Simulation summary

Calculations on B3 Cs1 S5 (P1) with AM05 yield a formation energy of -0.77 eV/atom.
With DFT-PBEsol, we obtain for Rb2Cu2SSe (Amm2) an elastic Debye temperature of 157.8 K.
Calculations on In2 P1 Sb1 (R3m) with HISS+SOC yield a theoretical band gap of 0.00 eV.
With DFT (LDA), we obtain for Li2O (Fm-3m) (+4.5% uniaxial strain along [111]) an electron effective mass of 0.50 m_e.
With rVV10, we obtain for Cd1 Mg1 O2 (R3m) (+2.4% biaxial strain in the (0001) plane) a theoretical band gap of 0.64 eV.
With GAM, we obtain for Ga1 La1 Li2 O4 (I-42m) (remark: without LO-TO splitting) a highest zone-center phonon of 575 cm-1.
With WC, we obtain for Y2Sc2CAs2 (I4/mmm) a density of states within about 0.2 eV of the Fermi level of 0.862 states/eV per atom.
Calculations on Li2 Si1 Sr1 Te4 (I222) with hybrid DFT (HSE06) yield a theoretical smallest direct gap of 1.310 eV and a hole mass (harmonic mean over directions) of 0.447 m_e.
Measurements on unstrained Al4 O7 Sr1 (C2/c) find a volume of 13.03 Å³/atom (diffraction). With SevenNet-0 (machine-learned potential), we obtain for Al4 O7 Sr1 (C2/c) (-2% uniaxial strain along [010]) a volume of 13.4 Å³/atom.
Calculations on Cu2 Sn1 (P4/nmm) with DFT (r2SCAN) yield a resistivity times mean free path, ρλ (along c) of 9.587 10⁻¹⁶ Ω m².
With PET-OMat-S (machine-learned potential), we obtain for N1 Nb2 Ti1 (P4/nmm) (on the lattice of HfNb2N) (remark: without LO-TO splitting) a highest zone-center phonon of 608 cm-1.
Calculations on Ga1 Zn3 Zr2 (Pmm2) with DFT-PBEsol yield a volume of 16.7 Å³/atom.
Calculations on Al2 S1 Se2 (Cm) with SevenNet-0 (machine-learned potential) yield a bulk modulus of 27 GPa.
With DFT (LDA), we obtain for Cd3 S7 Zn4 (R3m) a formation energy of -0.79 eV/atom.
Calculations on Au1 Cu1 Dy2 (Fm-3m) with WC yield a density of states within about 0.2 eV of the Fermi level of 8.235 states/eV per atom, a mean Fermi velocity of 0.404 10⁵ m/s, a spin polarisation near the Fermi level of -93.57 % and a largest spin moment on one atom of 4.700 μB.
With BLYP, we obtain for Lu2Hf2O7 (C2/m) a hole mass (harmonic mean over directions) of 1.691 m_e.
Calculations on Hf2TiSe3Te3 (P3m1) (+3% uniaxial strain along [11-20]) with HSE06+D3(BJ) yield a theoretical band gap of 0.00 eV.
With DFT (r2SCAN), we obtain for C3 La4 (I-43d) a theoretical smallest direct gap of 0.507 eV.
Calculations on Ag1 Ca1 Si2 Zn1 (I-4m2) (+1.5% biaxial strain in the (001) plane) with PET-OMat-S (machine-learned potential) yield a volume of 19.2 Å³/atom.
Calculations on H4 Hf1 Zr1 (P4/mmm) with LAK (remark: doubtful: it includes the strain energy of another functional's geometry) yield an energy of mixing from ZrH2 and HfH2 in the I4/mmm structure of -1.714 meV/atom.
Calculations on Ag1 Al7 (C2/m) (on the lattice of CuAl7) with hybrid DFT (HSE06) yield a density of states within about 0.2 eV of the Fermi level of 0.297 states/eV per atom.
Calculations on S4 Ti1 Zr1 (Imma) with SevenNet-0 (machine-learned potential) yield a highest zone-centre vibration of the computed cell of 324.4 cm⁻¹.
Calculations on BaPdRhGe2 (I-4m2) with DFT-PBEsol yield a formation energy of -0.69 eV/atom.
With hybrid DFT (HSE06), we obtain for Ba1 Ga1 H5 (F-43m) a volume of 12.2 Å³/atom.